## BaScTi5O3N5 [I4/mmm]
DFT-r2SCAN results
volume: 11.4 Å³/atom

## Cu₆TeS₂ [Fd3̄m, #227]
r2SCAN+rVV10 results
volume: 16.1 Å³/atom

## Co₂Ni₃ [P4₁32, #213]
DFT-r2SCAN results
volume: 10.8 Å³/atom

## K₂ZnS₂ [Ibam, #72]
DFT-r2SCAN results
volume: 26.2 Å³/atom

## AgTaMo2S6 [Cmcm]
r2SCAN+rVV10 results
volume: 19.0 Å³/atom

## Al₂SiO₅ [C2/c, #15]
DFT-HSE06 results
volume: 8.4 Å³/atom
expt.: Al2SiO5 (P-1): volume 9.19 Å³/atom (diffraction)

## Pt3PbGe2 [Cmcm]
DFT-r2SCAN results
volume: 18.9 Å³/atom

## AgCu3O4 [P2/m]
DFT-r2SCAN results
volume: 11.7 Å³/atom